DFT results

In the lab, BaSe (Fm-3m) shows a formation enthalpy of -378.7 kJ/mol, or -1.962 eV/atom (powder, 298.15 K, aqueous solution calorimetry). rock-salt BaSe (space group Fm-3m) was studied in revPBE, where its ΔHf equals -2.04 eV/atom.
NaBa₂Cu₃S₅ (space group C2/m) was studied in revTPSS, where its lattice parameter along the a axis equals 16.396 Å, its cell parameter along the b axis equals 5.504 Å, its lattice parameter c equals 10.342 Å and its β angle equals 98.34 °.
In experiments on RhGa (Pm-3m), a = 3.006 Å (B2). B2 RhGa was studied in vdW-DF-cx, where its lattice parameter along the a axis equals 3.003 Å.
Experiment gives InCl (P213) a volume of 29.56 Å³/atom (diffraction). Within PET-OMat (a learned potential that was trained on PBE), at its own relaxed structure and not DFT's, α-InCl (space group P2₁3) is found to have a volume per atom of 31.0 Å3/atom.
In experiments on Sr2(VO)3(SeO3)5 (Pnma), the volume is 14.57 Å³/atom (293 K, diffraction). Within HSE06, Sr₂(VO)₃(SeO₃)₅ (space group Pnma) is found to have a volume per atom of 14.8 Å3/atom.
As measured, PbF2 (Fm-3m) has a = 5.93 Å (β, fluorite, 298 K). cubic PbF₂ was studied in revPBE, where its lattice parameter along the a axis equals 6.074 Å.
Experiment gives ZnWO4 (P2/c) a formation enthalpy of -293 kcal/mol (298 K). monoclinic ZnWO₄ was studied in revPBE, where its ΔHf equals -1.78 eV/atom.
Within rev-vdW-DF2, Ir3Ge7-type Mo₃Sb₇ is found to have a volume per atom of 22.3 Å3/atom.
As measured, W (Im-3m) has a longitudinal speed of sound of 5.22 km/s (ultrasonic), a transverse speed of sound of 2.88 km/s and a Debye temperature of 310 K (3-layer polytype, calorimetric, fitted where Cm = half of 3R). α-W was studied in revPBE+D3, where its longitudinal sound velocity equals 5.31 km s⁻¹, its transverse speed of sound equals 2.93 km s⁻¹ and its TD equals 389 K.
Measurements on WCl4 (C2/m) find a = 11.782, b = 6.475, c = 8.062 Å (single crystal, single-crystal X-ray diffraction, on the paper's own axes). WCl₄ (space group C2/m) was studied in vdW-DF2, where its lattice parameter along the a axis equals 12.131 Å, its cell parameter along the b axis equals 6.656 Å, its lattice parameter c equals 8.279 Å and its β angle equals 131.04 °.
Within r²SCAN0, HgSO₄ (space group Pmn2₁) is found to have a theoretical Eg^dir of 4.99 eV.
Within HSE06+D3, Na₇Co₂O₆ (space group C2/c) is found to have a lattice parameter along the a axis of 14.146 Å, a cell parameter along the b axis of 5.662 Å, a lattice parameter c of 10.487 Å and a β angle of 106.11 °.
KAsSe₂ (space group Cc) was studied in HSEsol, where its lattice parameter along the a axis equals 7.737 Å, its cell parameter along the b axis equals 10.727 Å, its lattice parameter c equals 12.539 Å and its β angle equals 107.18 °.
Y₂C electride was studied in BLYP, where its net magnetization equals 0.09 μB/atom.
Ce₃Ga₃Ge₂O₁₀S₃ (space group P6̄2c) was studied in r²SCAN+D3, where its theoretical energy gap equals 0.81 eV.
Sr2CuO2Br2 (space group I4/mmm) (on the r2SCAN+D4 structure) was studied in HSE06 (remark: on the structure from r²SCAN+D4), where its ε∞ equals 3.90.
As measured, GdScO3 (Pnma) has a = 5.745, b = 7.931, c = 5.481 Å (orthorhombic perovskite, Pnma setting, powder X-ray diffraction, on the paper's own axes). Within r²SCAN0, GdScO₃ (space group Pnma) is found to have a lattice parameter along the a axis of 5.730 Å, a cell parameter along the b axis of 7.914 Å and a lattice parameter c of 5.464 Å.
Experiment gives BAs (F-43m) a C44 of 149 GPa (cubic, single crystal, 298 K). Within LAK, zinc blende BAs is found to have a second-order elastic constant C33 of 289 GPa, a second-order elastic constant C44 of 160 GPa and a second-order elastic constant C66 of 160 GPa.
cubic perovskite KTaO₃ was studied in BLYP, where its maximum phonon frequency at Γ with the non-analytical term correction equals 741 1/cm.
In experiments on LaS (Fm-3m), the bulk modulus is 83 GPa (fcc). NaCl-type LaS was studied in PBEsol, where its bulk elastic modulus equals 90 GPa.
In experiments on NaNO2 (Imm2), the optical gap is 3.14 eV (single crystal, 298 K, approximate, optical absorption edge). ferroelectric NaNO₂ was studied in B3LYP, where its theoretical energy gap equals 4.76 eV.
When Mn3Si (Fm-3m) is measured, a = 5.722 Å (DO3). Mn3Si (space group Fm-3m) was studied in B3LYP, where its lattice parameter along the a axis equals 6.176 Å.
BaZnF₄ (space group Cmc2₁) was studied in rVV10, where its shear modulus of a randomly oriented polycrystal equals 24.6 GPa, its Young's modulus (isotropic average) equals 64.9 GPa, its isotropic transverse contraction ratio equals 0.319, its second-order elastic constant C11 equals 133 GPa, its second-order elastic constant C12 equals 45.9 GPa and its second-order elastic constant C13 equals 65.0 GPa.
Within optB88-vdW, Heusler Fe₂VSn (remark: in its own antiferromagnetic order) is found to have a net magnetization of 0.00 μB/atom.
In the lab, Bi4Ge3O12 (I-43d) shows an electronic permittivity of 4.33 (at room temperature, by infrared reflectivity, on a single crystal). Within r²SCAN0, eulytine-type Bi₄Ge₃O₁₂ is found to have an ε∞ of 3.74.
BaV₂O₆·H₂O (space group P2₁2₁2₁) was studied in BEEF-vdW, where its theoretical energy gap equals 3.12 eV.
wurtzite-derived ZnSiN₂ was studied in rev-vdW-DF2, where its ΔHf equals -0.90 eV/atom.
As measured, Mn3Ir (Pm-3m) has a = 3.78 Å (L12 (AuCu3 type)). L12 Mn3Ir (space group Pm-3m) was studied in MS2, where its lattice parameter along the a axis equals 3.671 Å.
In experiments on NaI (Fm-3m), the formation enthalpy is -287.7 kJ/mol (compiled standard enthalpy). B1 NaI was studied in r²SCAN+rVV10, where its ΔHf equals -1.47 eV/atom.
As measured, MnP4 (monoclinic 8-layer (8L), C2/c) has a band gap of 0.28 eV (single crystal, thermal gap, twice the resistivity activation energy, resistivity vs temperature). Within DD-RSH-CAM, 2-MnP₄ (single point on the r2SCAN geometry) is found to have a theoretical Eg^dir of 1.94 eV.
cristobalite-like BPO₄ was studied in r²SCAN+rVV10, where its ε(0) equals 4.8.
As measured, GdPd3 (Pm-3m) has a volume of 16.98 Å³/atom (diffraction). Within vdW-DF-cx, GdPd3 (space group Pm-3m) is found to have a volume per atom of 17.0 Å3/atom.